Calculated properties

Pb2ThO4 [I4/mmm] | DD-r2SCANH with spin-orbit coupling | theoretical band-gap energy: 3.22 eV
NaCdVO₄ [Cmcm, #63] | HSE06 | theoretical band-gap energy: 4.70 eV
S₃Br [P1̄, #2] | HSE06 | theoretical band-gap energy: 2.48 eV
aluminum oxyiodide (AlOI) [Pmmn, #59] | rev-vdW-DF2 | theoretical band-gap energy: 2.06 eV
irarsite (IrAsS) [P2₁3, #198], start: r²SCAN | GW (G0W0@r2SCAN) | theoretical band-gap energy: 2.25 eV
SrPb₂As₂ [P3̄m1, #164] | HSE06 | theoretical band-gap energy: 0.22 eV
SrAlSiH [P3m1] | HSE06 | theoretical band-gap energy: 1.13 eV; vs observed: band gap = 0.63 eV (powder, optical absorption)
K₂NaAlAs₂ [Ibam, #72] | DD-r2SCANH with spin-orbit coupling | theoretical band-gap energy: 2.51 eV